ZrTi3Se8 (space group P-4m2), -2% biaxial strain in the (100) plane by GFN1-xTB (tight binding) -> volume 22.2 Å³/atom
KLaZr2O6 (potassium lanthanum zirconium oxide) (space group P4/mmm) by DFT (PBE) -> volume 14.3 Å³/atom
RhCuAl2 (space group P4mm) by DFT (PBEsol) -> volume 13.5 Å³/atom
InAlPSb (space group Pmm2) by revPBE+D3(BJ) -> volume 26.5 Å³/atom
InTe (indium telluride) (space group P-6m2) by MACE-MPA-0+D3(BJ) (machine-learned potential) -> volume 35.2 Å³/atom; vs experimental value: InTe (Fm-3m): volume 29.22 Å³/atom (diffraction)
InAuSb2 (indium gold antimonide) (space group R3m) by DFT (PBE) -> volume 33.0 Å³/atom
ordered CdS0.5Se0.5 (space group Pmn21) by Stillinger-Weber (force field) -> volume 26.2 Å³/atom
FeV2NbO8 (space group C2/m) by DFT (PBE) (remark: not the ground state) -> volume 10.6 Å³/atom
wurtzite SnC, under biaxial strain of -0.75% in the (0001) plane by DFT (PBE) -> volume 16.2 Å³/atom
CaGaSiH (space group P3m1) by DFT-LDA -> volume 15.9 Å³/atom; vs experimental value: volume 17.26 Å³/atom (diffraction)
TiCoGe (titanium cobalt germanide) (space group P-62m), under biaxial strain of -1.2% in the (11-20) plane by PET-OMat-S (machine-learned potential) -> volume 13.6 Å³/atom
W3MoCrN5 (tungsten molybdenum chromium nitride) (space group P3m1), uniaxial strain ε = +0.5% along [0001] by DFT (PBEsol) -> volume 9.7 Å³/atom
Eu2In2O2S3 (space group C2/m) by PBE+U -> volume 21.3 Å³/atom
VWN2 (space group Imm2) by PET-MAD-S 1.6 (machine-learned potential) -> volume 9.4 Å³/atom
GaB3N2P2 (space group Pmm2) by DFT-LDA -> volume 12.8 Å³/atom
LaZrFe4Si4 (lanthanum zirconium iron silicide) (space group C2/m) by SevenNet-0 (machine-learned potential) -> volume 14.9 Å³/atom